First-principles data

Task: estimate the TPSS result for yttrium indium scandium nitride (YInSc₅N₇) in No. 8 (remark: doubtful: it includes the strain energy of another functional's geometry).
Answer: E_f -1.6 eV per atom

Task: estimate the WC result for CdMg₂SSe₂ in No. 36 (remark: doubtful: it includes the strain energy of another functional's geometry).
Answer: energy of mixing ΔE_mix (reference states: Cd₃Se₂S and Mg₃Se₂S, both in space group Cmc21) 8.818 meV/atom

Task: estimate the PET-OMAD-S (machine-learned potential) result for neutral antisite S on the Re sublattice in ReS₂TaTe₂ in No. 44 (24-atom simulation cell, with respect to the elemental phases).
Answer: defect formation enthalpy ΔH_f 2.2 eV

Task: estimate the r2SCAN+rVV10 result for yttrium scandium aluminum nitride (YSc₂AlN₄) in No. 25.
Answer: computed band gap 0.7 eV

Q: What does PBEsol give for orthorhombic iron tetraboride?
A: The cell parameter a is 4.479 Å, the lattice constant b is 5.274 Å and the length of lattice vector c is 2.992 Å.
When FeB4 (Pnnm) is measured, a = 4.579, b = 5.298, c = 2.999 Å (diffraction, on the paper's own axes).

Task: estimate the r2SCAN result for a neutral vacant N site in CHfNW in No. 156 (36-atom host supercell).
Answer: mean outward NN displacement Δr around the defect 0.025 Å and maximum atomic displacement in the host lattice 0.031 Å

Task: estimate the MACE-MPA-0 (machine-learned potential) result for Cd₂MgSe₃TeZn in No. 1.
Answer: E_f -0.7 eV per atom

Task: estimate the PET-OMAD-S (machine-learned potential) result for zinc-blende boron antimonide.
Answer: polycrystalline P-wave velocity 5.593 km/s, polycrystalline transverse sound velocity 3.382 km/s and Debye temperature Θ_D from the average sound velocity 426.2 K

Task: estimate the PET-OMat-S (machine-learned potential) result for the (110) facet of Pb₃SSeTe in No. 107 (film 9.3 angstroms in thickness).
Answer: surface energy 0.2 J/m^2

Q: What does r2SCAN+rVV10 give for a slab cut parallel to the (001) plane of iron monosilicide (FeSi) (~9 Å thick, outermost Fe replaced by Ni)?
A: The ionization energy is 4.8 eV.

Task: estimate the PET-MAD-S 1.6 (machine-learned potential) result for the (10-10) facet of W-Al compound WAl₅ in No. 182 (film 8.5 angstroms in thickness).
Answer: surface energy 2.2 J/m^2

Q: What does r2SCAN give for a sheet of HfZrSeS3O2 (under -2% of biaxial strain in its plane) (remark: doubtful)?
A: The EA is 4.1 eV.

Q: What does PBE+D3(BJ) give for a nanosheet of GaGe₂Te₂Tl in No. 160 (1L)?
A: The E_f is 0.0 eV per atom.

Q: What does PBE give for neutral antisite C on the Ge sublattice in CGe₃Si₄ in No. 215 (32-atom simulation cell, with respect to the elemental phases)?
A: The defect formation enthalpy ΔH_f is 0.8 eV.

Task: estimate the PBE result for CN₂Ta₆ in No. 149.
Answer: density of states within about 0.4 eV of the Fermi energy 0.304 states/eV per atom

Task: estimate the PBE+D3 result for a nanosheet of bismuth(III) telluride (Bi₂Te₃) in No. 166 (2 ML).
Answer: EA 4.4 eV
In the lab, Bi2Te3 (R-3m) shows an electron affinity of 5.2 eV.

Task: estimate the PBE+D3 result for CaMg3Cl8 in C2/m (remark: doubtful: it includes the strain energy of another functional's geometry).
Answer: energy of mixing ΔE_mix (reference states: MgCl₂ and CaCl₂, both in space group P-3m1) 20.01 meV/atom

Task: estimate the PBEsol+D3(BJ) result for a neutral vacant Al site (site 2 of 2) in cadmium aluminum tin oxide (Cd₃Al₂SnO₈) in No. 8 (28-atom simulation cell, with respect to the elemental phases) (remark: doubtful: it includes the strain energy of another functional's geometry).
Answer: defect formation enthalpy ΔH_f 11.8 eV

Task: estimate the MACE-MPA-0 (machine-learned potential) result for AlGaInO₆Sc in No. 8 (remark: doubtful: the cell and its end members may not have kept one structure).
Answer: energy of mixing ΔE_mix (reference states: ScGa₂AlO₆ and ScIn₂AlO₆, both in space group Cm) 35.79 meV/atom

Task: estimate the LDA result for ordered Sn₀.₂₅Ge₀.₇₅ in No. 156.
Answer: density of states within about 0.4 eV of the Fermi energy 0.116 states/eV per atom

Task: estimate the LDA result for potassium titanium selenide (KTiSe₂) in No. 160.
Answer: magnetization M 0.2 Bohr magnetons per atom

Task: estimate the PBE result for barium scandium tantalum oxide (Ba₂ScTaO₆) in No. 123.
Answer: computed largest gap near E_F 1.170 eV and computed gap between the highest occupied and lowest unoccupied levels 1.170 eV
When Ba2ScTaO6 (Fm-3m) is measured, the band gap is 4.66 eV (powder, diffuse reflectance).

Task: estimate the optB86b-vdW result for the (11-20) facet of indium gallium magnesium oxide (InGaMgO₄) in No. 160 (film 8.3 angstroms in thickness) (remark: doubtful: it includes the strain energy of another functional's geometry).
Answer: surface energy 1.4 J/m^2

Q: What does PBEsol give for the (110) facet of Mn-Fe-Co compound MnFe₂Co in No. 99 (film 7.9 angstroms in thickness)?
A: The ⟨d_NN⟩ is 2.370 Å, the vertical distance between the film's topmost and bottommost nuclei is 5.998 Å and the shortest interatomic contact is 2.324 Å.